Computed values

PBEsol predicts that NiAs-type CuSn has a V/N of 18.5 Å³ per atom. When it is measured, the volume is 19.33 Å³/atom (diffraction).
vdW-DF-C09 gives CaAl2Si2 (space group P-3m1) a V/N of 20.8 Å³ per atom. As measured, it has a volume of 21.11 Å³/atom (diffraction).
LDA predicts that orthorhombic iron(II) disulfide has a V/N of 12.8 Å³ per atom. As measured, it has a volume of 13.61 Å³/atom (diffraction).
r2SCAN gives cubic KTO (uniaxially strained by -3% along [001]) a V/N of 12.5 Å³ per atom. In experiments on unstrained KTaO3 (Pm-3m), the volume is 12.69 Å³/atom (298 K, diffraction).
WC predicts that CLi (space group Immm, no. 71) (biaxial ε_∥ = +0.8%, (001) plane) has a V/N of 11.7 Å³ per atom. In the lab, unstrained CLi (Immm) shows a volume of 11.99 Å³/atom (diffraction).
PBEsol predicts that ordered Zr0.25Ti0.75N (space group Cmmm, no. 65) has a V/N of 10.0 Å³ per atom.
PBE predicts that MAX-phase CGaTi2 has a V/N of 13.8 Å³ per atom.
PET-OMAD-S (machine-learned potential) gives B1 tantalum monocarbide (under 2.5 GPa pressure) a V/N of 10.9 Å³ per atom. In the lab, TaC (Fm-3m) at ambient pressure shows a volume of 11.04 Å³/atom (diffraction).
r2SCAN+rVV10 predicts that MgO (space group Fm-3m) (-1% biaxial strain in the (110) plane) has a V/N of 9.0 Å³ per atom. In the lab, unstrained MgO (Fm-3m) shows a volume of 9.44 Å³/atom (diffraction).
LDA predicts that TlBiTe2 (thallium bismuth telluride) (space group R-3m, no. 166) has a V/N of 32.3 Å³ per atom.
PET-OMAD-S (machine-learned potential) gives iodargyrite (silver(I) iodide) a V/N of 33.8 Å³ per atom. In the lab, AgI (P63mc) shows a volume of 34.03 Å³/atom (diffraction).
r2SCAN gives ZnO (zinc(II) oxide) (space group F-43m, no. 216) (uniaxially strained by +2.4% along [110]) a V/N of 11.8 Å³ per atom. In the lab, unstrained ZnO (P63mc) shows a volume of 11.80 Å³/atom (diffraction).